Simulation summary

formula, space group, case, method, result, measured
Ga, Pm-3n, -, PET-MAD-S 1.6 (machine-learned potential), atomic volume 18.4 Å³ per atom, "Ga (Cmcm): volume 18.68 Å³/atom (257 K, diffraction)"
tetragonal YPd2Ge2, I4/mmm, -, DFT-r2SCAN, lattice constant a 4.244 Å; c 10.12 Å; mass density 8.147 g cm⁻³; mean nearest-neighbour (NN) spacing 2.616 Å, -
tetragonal Ta4FeP, P4/mcc, -2.4% (001) biaxial strain, SCAN, electronic density of states near the Fermi level (within about 0.4 eV) 0.758 states/eV per atom, -
monoclinic KScS2, C2, -, r2SCAN0, theoretical band-gap energy 4.70 eV, -
triclinic Ag2AlGaSSe3, P1, -, M06-HF, "theoretical direct gap E_g,dir 7.280 eV", -
tetragonal bilayer strontium ruthenate, -, +1% (110) biaxial strain, DFT-r2SCAN, strain along the (110) plane normal -0.812 %, -
monoclinic Pd8AuGe2, C2/m, -, DFT-r2SCAN, E_form -0.33 eV atom⁻¹, -
rhombohedral tin antimonide (SnSb), R3m, -, rVV10, c33 42.52 GPa; c44 9.90 GPa; Voigt-Reuss-Hill Poisson ratio ν_VRH 0.303, -
monoclinic TaPtS2Se2, P2/m, -, rev-vdW-DF2, atomic volume 20.9 Å³ per atom, -
hexagonal SrNbO3, P63mc, at 15 GPa, DFT-HSE06, atomic volume 12.7 Å³ per atom, SrNbO3 (Pnma) at ambient pressure: volume 13.07 Å³/atom (diffraction)
rhombohedral K4BeAsP, R3m, -, HSE06@PBE, theoretical band-gap energy 1.65 eV, -
Co5Ni3, Cmmm, -, SevenNet-0 (machine-learned potential), atomic volume 10.8 Å³ per atom, -